First-principles data

GeRhV (space group F-43m) / r2SCAN+rVV10 / formation energy -0.48 eV per atom
Li5MgZnAs3 (space group Cm) / DFT-r2SCAN / density 3.45 g/cm³ / energy above competing phases 21 meV/atom / cohesive energy 2.73 eV/atom
Cu3In2LuO6 (space group C2/m) / r2SCAN+U / formation energy -1.81 eV per atom
FeNi2 (space group I41/amd), (116) surface / DFT-r2SCAN / work function 4.99 eV
DyHfHg2 (space group Fm-3m) / DFT-r2SCAN (remark: 4f moments left out) / largest atomic moment 0.45 μB / magnetisation 0.13 T / size of the spin polarisation at Fermi level 55 % / lead of parallel spins over the best other order 41 meV per magnetic atom
Ge2Se3Sn (space group P3m1) / r2SCAN+rVV10 / volume 24.3 Å³ per atom
Ac5InTe4 (space group I4/m) / r2SCAN+rVV10 / volume 38.1 Å³ per atom
delafossite CuCoO2 (space group R-3m), temperature: 300, mass of: Co, mass: 27.0 / Boltzmann equation in r2SCAN, with Co's mass set to 27 / share of the lattice thermal conductivity that is tunnelling between modes at 300 K by the Boltzmann equation in r2SCAN, with one element's mass changed 0.11 % / share of the heat-carrying phonons' scattering that is by four-phonon collisions at 300 K by the Boltzmann equation in r2SCAN, with one element's mass changed 12.2 % / free path beyond which half of the heat is carried at 300 K by the Boltzmann equation in r2SCAN, with one element's mass changed 112.2 nm / lattice thermal conductivity along a at 300 K by the Boltzmann equation in r2SCAN, with one element's mass changed 112.73 W/(m K) / lattice thermal conductivity along b at 300 K by the Boltzmann equation in r2SCAN, with one element's mass changed 112.73 W/(m K) / lattice thermal conductivity along c at 300 K by the Boltzmann equation in r2SCAN, with one element's mass changed 92.02 W/(m K)
AlB6Mg (space group Cmce) / DFT-r2SCAN / formation energy 0.03 eV per atom
Mo2NbTa (space group Fm-3m) / DFT-r2SCAN / shear modulus 79 GPa / Young's modulus 212 GPa
BiNi2Y5 (space group I4/mcm) / DFT-r2SCAN / magnetic moment 0.00 μB per atom
O4TiZr (space group C2) / DFT-r2SCAN / theoretical band gap 2.99 eV; vs measured: O4TiZr (alloy, Pbcn): band gap 3.65 eV (diffuse reflectance at room temperature)
Ag3AlTe3 (space group P21) / r2SCAN+rVV10 / theoretical least direct gap 0.79 eV
Cl2Hf (space group P63/mmc) / HSE06+D3 / frequency of the strongest Raman line in HSE06 238 cm⁻¹ / scattering efficiency of the strongest Raman line above 50 cm⁻¹ in HSE06 1277.8 10⁻⁹ per cm and steradian / scattering efficiency of all the Raman lines above 50 cm⁻¹, longitudinal ones aside, in HSE06 2016.1 10⁻⁹ per cm and steradian / share of the strongest Raman line in the spectrum's area, in HSE06 63 % / highest vibration at Γ, without the longitudinal shift, in HSE06 341 cm⁻¹
AgBaNbO6Ti (space group F-43m) / DFT-HSE06 / magnetic moment 0.00 μB per atom
BaReOs3Si4 (space group Cm) / DFT-r2SCAN / volume 17.5 Å³ per atom